Simulation summary

r²SCAN gives the (010) surface of Hf2Al3 (Fdd2) a surface energy γ of 2.14 J/m².
r²SCAN gives the (11-2) Ba2Mn3GaGeAs3 surface (No. 1) a surface energy γ of 0.59 J/m².
r²SCAN predicts that Na6LaBi3 (R-3m) (temperature: 300) has a c-axis lattice thermal conductivity at 300 K from the Boltzmann transport equation with r2SCAN of 0.55 W m⁻¹ K⁻¹.
Measurements on Zn3As2 (I41/acd) find a formation enthalpy of -136.4 kJ/mol, or -0.2827 eV/atom (emf of a molten-salt cell). r²SCAN gives Zn3As2 (No. 113) a ΔE_f of -0.20 eV/atom.
r²SCAN+U gives delafossite SmCuO2 a highest Γ-point phonon frequency without LO–TO splitting of 660 cm-1, a relative contribution of the strongest band to the total infrared intensity of 61 %, a maximum IR mode intensity of 1341 km/mol per formula unit, a total IR intensity per unit volume of 33.03 km/mol per Å³ and a frequency of the most intense IR-active mode of 301 cm-1.
r²SCAN with the coupling to phonons gives D022 TiAl3 a Sommerfeld constant from r2SCAN with any spin-orbit coupling correction included of 4.34 mJ/(mol K²).
r²SCAN+rVV10 gives HgCdSnS4 (No. 74) a ΔE_f of -0.49 eV/atom.
r²SCAN+rVV10 predicts that low-pressure Mg3BN3 has a B_0 of 110 GPa.
r²SCAN predicts that Gd3YO6 (Ia-3) has a density of 7.02 g/cc, an energy above the convex hull of competing phases of 0 meV atom⁻¹ and a crystal binding energy relative to isolated atoms of 7.08 eV/atom.
Experimentally, Sb2Se3 (Pnma) has a smallest direct gap of 1.22 eV. HSE06 predicts that Sb2Se3 (No. 164) has a computed smallest valence-to-conduction band separation at the same k-point of 0.42 eV.
r²SCAN gives the (0001) Ga4B39N32 surface (No. 164) a WF of 4.00 eV.
r²SCAN predicts that PtSnS (No. 29) (temperature: 300) has a c-axis lattice thermal conductivity at 300 K from the Boltzmann transport equation with r2SCAN of 15.07 W m⁻¹ K⁻¹.